Computed values

Calculations on rutile niobium(IV) oxide with PBE yield a volume of 12 Å³/atom. Experiment gives NbO2 (I41/a) a volume of 11.71 Å³/atom (diffraction).
Calculations on ZrW2N3 (#12) with PBEsol yield a density of states within about 0.4 eV of the Fermi level of 0.517 states/eV per atom.
With rev-vdW-DF2, we obtain for RuPI (P-6m2) a calculated band gap of 0.0 eV.
Calculations on tungstia (WO3) (#221) with PBEsol yield a volume of 14 Å³/atom. Measurements on WO3 (P21/c) find a volume of 13.24 Å³/atom (diffraction).
With MACE-MPA-0 (machine-learned potential), we obtain for Fe4Ni (#69) (+1% (001) biaxial strain) an energy relative to the unstrained cell of 2.377 meV/atom and a mean in-plane stress, positive in tension of 3.165 GPa.
With PBE+D3(BJ), we obtain for tsumoite (bismuth monotelluride) a shear modulus (Hill average) of 24.85 GPa, a Young's modulus (Hill average) of 62.02 GPa, an elastic constant C11 of 77.80 GPa, an elastic constant C12 of 19.15 GPa, an elastic constant C13 of 30.37 GPa and an elastic constant C33 of 55.24 GPa.
With LDA, we obtain for Al3AsSb2 (#156) a hole mass (harmonic mean over directions) of 0.199 m_e, a shear modulus (Hill average) of 34.69 GPa, a Young's modulus (Hill average) of 87.40 GPa, an elastic constant C11 of 112.0 GPa and an elastic constant C12 of 37.06 GPa.
Calculations on Cu6SnSb (#25) (uniaxial strain ∥ [001]: +1.5%) with PBE yield a volume of 15 Å³/atom.
Calculations on BaCoFeAs2 (#119) (+2% (001) biaxial strain) with MACE-MPA-0 (machine-learned potential) yield a volume of 20 Å³/atom.
Calculations on ordered Nb0.25Ta0.75P (#6) (uniaxial strain ∥ [100]: +2.4%) with PBE yield a density of states within about 0.2 eV of the Fermi level of 0.442 states/eV per atom, an energy relative to the unstrained cell of 3.001 meV/atom and a uniaxial stress, positive in tension of 1.725 GPa.
Calculations on ordered In0.5Ga0.5Sb (#166) with PBE (remark: without LO-TO splitting) yield a highest zone-center phonon of 115 cm-1.
Calculations on IrCo2NiAl4 (#47) (-2.25% (001) biaxial strain) with r2SCAN yield a magnetic moment of 0.1 μB/atom.
With LAK, we obtain for TaNiSi (F-43m) a formation energy of -0.3 eV/atom.
Calculations on C40 TaSi2 (P6222) with r2SCAN yield a volume of 14 Å³/atom. Measurements on it find a volume of 14.47 Å³/atom (diffraction).
Calculations on HfWN2 (#187) with SevenNet-0 (machine-learned potential) (remark: without LO-TO splitting) yield a highest zone-center phonon of 711 cm-1.
Calculations on Nb3Mo3Al2 (Pmm2) with PBEsol yield a density of states within about 0.2 eV of the Fermi level of 0.907 states/eV per atom.
With PBEsol, we obtain for La2TiFeO6 (#123) (at 5 GPa) a density of states at the Fermi level of 0.439 states/eV per atom and a spin polarisation near the Fermi level of -66.07 %.
Calculations on CoNi3O4 (Cmmm) (+3% uniaxial strain along [001], other dimensions held) with PBE yield a density of states within about 0.2 eV of the Fermi level of 0.588 states/eV per atom, a spin polarisation near the Fermi level of -37.83 %, a largest spin moment on one atom of 2.490 μB, an energy relative to the unstrained cell of 5.247 meV/atom and a uniaxial stress, positive in tension of 6.375 GPa.
With PBE+U, we obtain for melilite-type Eu2MnSi2O7 a lattice constant a of 8.230 Å and a lattice constant c of 5.228 Å. In experiments on it, a = 8.139, c = 5.163 Å (295 K, powder XRD).
Calculations on ordered W0.5Mo0.5Se1.5Te0.5 (#156) (+1.6% (0001) biaxial strain) with r2SCAN yield a calculated band gap of 0.5 eV.
Calculations on Li2TiMoO6 (#146) (-1.5% (11-20) biaxial strain) with PBE yield a calculated smallest direct gap of 2.696 eV.
Calculations on TaWN2 (#25) (-3% (100) biaxial strain) with r2SCAN yield a density of states within about 0.2 eV of the Fermi level of 0.382 states/eV per atom and a mean Fermi velocity of 5.644 10⁵ m/s.
With rev-vdW-DF2, we obtain for NbWSSe3 (#156) a lattice constant a of 3.336 Å, a lattice constant c of 12.78 Å, a density of 7.356 g/cm³ and a mean distance to the nearest neighbour of 2.534 Å.
With MACE-MPA-0 (machine-learned potential), we obtain for Al (Fm-3m) (+2% biaxial strain in the (001) plane) an energy relative to the unstrained cell of 4.224 meV/atom and a mean in-plane stress, positive in tension of 2.020 GPa.
Calculations on BiSbTe3 (#160) (at 6 GPa) with PBEsol yield a volume of 29 Å³/atom.
With LDA, we obtain for TiNb2Se6 (#148) (remark: without LO-TO splitting) a highest zone-center phonon of 314 cm-1.
With AM05, we obtain for wurtzite gallium monoarsenide (+3.6% [0001] uniaxial strain, lateral dimensions fixed) (remark: without LO-TO splitting) a highest zone-center phonon of 258 cm-1. When GaAs (P63mc) is measured, the highest zone-centre phonon is 267 cm⁻¹ (nanostructure, Raman scattering at room temperature).
Calculations on Pb2Hf2N3F3 (Pmmm) with PBE yield a volume of 15 Å³/atom.
Calculations on ordered Hg0.5Zn0.5Se0.5Te0.5 (#160) (-2% (10-10) biaxial strain) with SevenNet-l3i5 (machine-learned potential) yield a volume of 30 Å³/atom.
Calculations on Li2GeMoO6 (R-3) (+4.5% shear strain between [11-20] and [1-100]) with PBEsol yield a lowest optical phonon at the zone centre (negative if imaginary) of 102.5 cm⁻¹, a mean electronic relative permittivity of 6.197 and a long-wavelength refractive index (mean over directions) of 2.489.
Calculations on a sheet of GeSe (+1% biaxial strain in its plane) with PBE (remark: doubtful) yield an ionization potential of 5.5 eV.
Calculations on cubic perovskite RbZnF3 (Pm-3m) (+1% biaxial strain in the (110) plane) with r2SCAN (remark: doubtful) yield a hole mass (harmonic mean over directions) of 1.245 m_e.